| compound | space group | functional | remark | result | expt. |
|---|---|---|---|---|---|
| Zr5Te3 | P6_3/mcm | r2SCAN meta-GGA | - | formation energy per atom -0.7 eV per atom | - |
| La2MgRu3 | P6_3/mmc | r2SCAN meta-GGA | the magnetic order is undecided | highest magnetic moment on any atom 0.85 Bohr magnetons; magnetisation μ0M 0.00 T; Fermi-level spin polarization magnitude 0.0 %; magnetic energy difference ΔE = E_other − EFM (lowest-energy other order) -3 meV per magnetic atom | - |
| Rb2NiCl5 | P4/mmm | r²SCAN+U+rVV10 | - | highest magnetic moment on any atom 1.11 Bohr magnetons; magnetisation μ0M 0.00 T; magnetic energy difference ΔE = E_other − EFM (lowest-energy other order) -80 meV per magnetic atom | - |
| SrMgSiSe4 | Ama2 | DFT (PBE) | - | crystallographic density Dx 3.90 g/cm³; energy relative to competing phases -12 meV atom⁻¹; cohesive energy Ec 3.76 eV per atom | - |
| Hf9Zr4Fe23 | Amm2 | r2SCAN meta-GGA | - | crystallographic density Dx 10.00 g/cm³; energy relative to competing phases 40 meV atom⁻¹; cohesive energy Ec 5.40 eV per atom; N(EF) 0.52 per eV per atom | - |
| EuOs4B4 | P4_2/n | r2SCAN meta-GGA | - | total magnetic moment per atom 0.6 μB per atom | - |
| KVCl3 | P-1 | HSE06 hybrid DFT | - | calculated band gap Eg 4.4 eV | - |
| half-Heusler LiMgP | F-43m | DD-RSH-CAM | - | calculated energy by which the lowest direct gap exceeds the band gap with the DD-RSH-CAM functional 1.11 eV | - |
| La4O4Se3 | C2/m | r²SCAN+D4 | - | total magnetic moment per atom 0.0 μB per atom | - |
| K2NaGaH6 | Fm-3m | r2SCAN meta-GGA | - | total magnetic moment per atom 0.0 μB per atom | - |
| cesium tetrabromopalladate(II) | I4/mmm | r²SCAN+rVV10 | - | total magnetic moment per atom 0.0 μB per atom | - |
| BaLa4PtSi4 | Cmcm | r2SCAN meta-GGA | - | crystallographic density Dx 6.17 g/cm³; energy relative to competing phases 47 meV atom⁻¹; cohesive energy Ec 5.03 eV per atom; N(EF) 0.59 per eV per atom | - |
| NaTlCl2 | P6_3/mmc | r²SCAN+rVV10 | - | total magnetic moment per atom 0.0 μB per atom | - |
| NbSe2Br2 | P-1 | r²SCAN+D4 | - | crystallographic density Dx 5.14 g/cm³; energy relative to competing phases -15 meV atom⁻¹ | - |
| SiI3F5 | Cm | r²SCAN+D4 | - | crystallographic density Dx 3.61 g/cm³; energy relative to competing phases 82 meV atom⁻¹ | - |
| Zr5Pb3O | P63/mcm | DFT (PBEsol) | - | volume per atom 20 Å3/atom | - |
| Ru2B3 | P63/mmc | DFT (PBE) | - | calculated band gap Eg 0.0 eV | - |
| LuHfN | P4/nmm | r2SCAN meta-GGA | - | formation energy per atom -1.3 eV per atom | - |
| MnTi2I6 | P-31m | r²SCAN+U+rVV10 | - | highest magnetic moment on any atom 4.62 Bohr magnetons; magnetisation μ0M 0.00 T; magnetic energy difference ΔE = E_other − EFM (lowest-energy other order) -6 meV per magnetic atom | - |
| CsAuTe | I4/mmm | HSEsol | - | calculated band gap Eg 1.9 eV | - |
| MoP6 | P2/m | DFT (PBE) | - | volume per atom 17 Å3/atom | - |
| Y3Ir2 | R-3 | r2SCAN meta-GGA | - | crystallographic density Dx 9.23 g/cm³; energy relative to competing phases 13 meV atom⁻¹; cohesive energy Ec 6.15 eV per atom; N(EF) 0.54 per eV per atom | - |
| Mn3O5 | C2/c | r²SCAN+U+rVV10 | - | total magnetic moment per atom 1.4 μB per atom | - |
| EuTaN2 | Fd-3m | r2SCAN meta-GGA | - | highest magnetic moment on any atom 6.45 Bohr magnetons; magnetisation μ0M 1.53 T; Fermi-level spin polarization magnitude 34 %; magnetic energy difference ΔE = E_other − EFM (lowest-energy other order) 0.0 meV per magnetic atom | - |
| beryllium fluoride | I-42d | r2SCAN meta-GGA | - | volume per atom 12 Å3/atom | BeF2 (P6222): volume = 12.43 Å³/atom (diffraction) |
| HfZr2Bi3 | Cmcm | r2SCAN meta-GGA | - | formation energy per atom -0.4 eV per atom | - |
| Na2LiCuS2 | P4/nmm | r2SCAN meta-GGA | - | calculated lowest direct bandgap 1.35 eV | - |
| Fe8Ir3Al | Imm2 | r2SCAN meta-GGA | - | calculated band gap Eg 0.0 eV | - |
| double perovskite Ba2MnMoO6 | Fm-3m | r²SCAN+U | - | stabilization energy of the most stable spin configuration found, collinear or not, relative to the trial's own configuration 0.0 meV per magnetic atom; energy gain of noncollinear order at fixed geometry 0.0 meV per magnetic atom; noncollinear stabilization energy relative to the most stable collinear configuration 0.0 meV per magnetic atom; energy lowering from the most stable planar or collinear to a non-coplanar spin structure 0.0 meV per magnetic atom; energy of the FM state above the lowest magnetic order (collinear or noncollinear) 12 meV per magnetic atom; magnetization allowing for noncollinear spins 0.00 T | - |
| BBO | Pnnm | G0W0@r²SCAN, before the exciton | - | calculated Eg (G0W0, no excitonic correction) 7.85 eV | - |
| BaLuFe3O7 | P312 | r2SCAN meta-GGA | - | formation energy per atom -2.4 eV per atom | - |
| Na4Sr2O(PO4)2 | I4/mmm | r2SCAN meta-GGA | - | total magnetic moment per atom 0.0 μB per atom | - |